First-principles data

Crystal, Symmetry, System, Method, Remark, Volume [Å³ per atom], lab value
V₅Ni, "Cmmm, #65", under an applied pressure of 3 GPa, PBEsol, -, 12.3, -
Co₄Ni, "Immm, #71", +2.4% equibiaxial strain in (100), PBEsol, -, 10.8, -
Ta₂MoO₈, "Cmm2, #35", -, AM05, -, 13.8, -
In₃BiO₇, "Cmcm, #63", -, SevenNet-0 (machine-learned potential), -, 13.4, -
BSe, "R3̄m, #166", -0.8% equibiaxial strain in (0001), HSE06+D3(BJ), -, 15.2, -
Hf2CN4, P-3m1, -, r2SCAN, -, 12.2, -
BiSbTe5, Cm, -3% uniaxial strain along [010], r2SCAN+D3(BJ), -, 37.4, -
VCr₃B₂, "Fmm2, #42", [001] axis strained uniaxially by +1.6%, r2SCAN, -, 9.6, -
SrYGa₄, "F4̄3m, #216", -, SevenNet-l3i5 (machine-learned potential), -, 21.8, -
AgF, "P6₃/mmc, #194", +1.2% equibiaxial strain in (0001), LAK, -, 15.3, unstrained AgF (Fm-3m): volume 14.89 Å³/atom (diffraction)
YCo₂SiAs, "Fmm2, #42", -, r2SCAN, -, 15.1, -
CdI2-type TiTe₂, -, -, optB88-vdW, -, 27.7, volume 26.76 Å³/atom (diffraction)
Al₇NP₃As₃, "R3m, #160", -, GFN1-xTB (tight binding), -, 20.2, -
chalcopyrite AgAlSe₂, -, under an applied pressure of 1.5 GPa, r2SCAN, -, 24.0, AgAlSe2 (I-42d) at ambient pressure: volume 23.83 Å³/atom (diffraction)
LaAuGa6, P4/mmm, at 5 GPa, HSE06, -, 18.8, -
Mg₃Te₂S, "Cc, #9", under an applied pressure of 0.5 GPa, r2SCAN, -, 29.3, -
Ta₂NbSi, "Ama2, #40", +0.5% equibiaxial strain in (010), r2SCAN, -, 16.7, -
LaMn₂AlGaGe, "P4mm, #99", -, r2SCAN, doubtful: it relaxed to a cell whose proportions differ from the given one's by over 8%, 20.3, -
Ga₂SeI₄, "I4/mmm, #139", -, optB88-vdW, -, 38.0, -
ordered In₀.₅Al₀.₅Sb, "P4̄m2, #115", +1.6% equibiaxial strain in (001), HSE06, -, 32.6, -
ScYIr₄, "F4̄3m, #216", -, mBEEF, -, 16.8, -
Pb₂ZnO₂BrCl, "Cm, #8", -, rVV10, -, 21.6, -
RbAgS, P4/nmm, -, revTPSS, -, 25.4, -
Zr₂TiNbGe₂, "P4̄m2, #115", -, vdW-DF2, -, 19.6, -